Simulation summary

formula; space group; functional; volume [A^3/atom]; experiment
Ca2 Hg1 Si1; #225; r²SCAN; 24.9; -
RhH3; R-3c; r²SCAN; 6.8; -
Mg2B2O; R-3m; r²SCAN; 9.6; -
Cr3SnS8; R-3m; r²SCAN; 19.9; -
Cd2 Hg1 Se4 Zn1; #82; r²SCAN+rVV10; 26.9; -
TiO2-OI; #61; r²SCAN; 9.6; volume = 10.72 Å³/atom (diffraction)
Cr2 Ge3 Ti3; #193; r²SCAN; 15.1; -
B5 O26 P6 Pt1 V1; #30; r²SCAN; 11.5; -
As2 Pt1 Sr2; #71; r²SCAN; 24.9; -
Ge1 Si4 Sn1; #164; r²SCAN; 22.8; -
Ca1 O12 P4 V1; #15; r²SCAN+U; 13.2; -
FeIr; Pm-3m; r²SCAN; 13.3; -
ordered Ga0.25Al0.75P; #156; HSE; 20.5; -
HfTiO4; C2/c; r²SCAN; 10.5; -
Cd2 Ge3 S5 Te1; #9; r²SCAN; 26.8; -
H2 S1 Th1; #59; r²SCAN; 14.3; -
Cs1 Mo1 Nb1 Te4; #57; HSE; 32.6; -
Ge1 Hg2 Te4; #7; r²SCAN+rVV10; 32.6; -
Be6SiO8; Pmn21; r²SCAN; 7.6; -
As2 Pd3 Se8; #164; r²SCAN+rVV10; 26.5; -
Br4 C3 Y4; #10; r²SCAN+D4; 23.0; -
AgPb2Cu2V3O12; I41/acd; r²SCAN+U; 12.9; -
Mg2 O5 W1; #63; r²SCAN; 12.0; -
V3O7F; Pmmn; HSE; 12.8; -